compound; space group; case; method; remark; result; experiment
tetragonal rutile SnO₂; -; +1.5% equibiaxial strain in (001); PBE; -; volume 12.8 Å³ per atom; unstrained SnO2 (P42/mnm): volume = 11.92 Å³/atom (diffraction)
Mo₂SSe₃; -; isolated sheet, -1.5% uniaxial strain along the shortest lattice vector; HSE06@PBE; doubtful; electron affinity 3.26 eV; -
trigonal TiPtS₂Se₂; P3̄m1; +3% equibiaxial strain in (0001); rev-vdW-DF2; -; strain normal to the (0001) plane -3.030 %; -
cubic In₃GaSb₄; P4̄3m; -; PBE; doubtful; "shear modulus (Hill average) 17.70 GPa; Young's modulus (Hill average) 46.07 GPa; elastic constant C11 55.57 GPa; elastic constant C12 30.19 GPa; elastic constant C44 22.12 GPa; Poisson's ratio (Hill average) 0.301"; -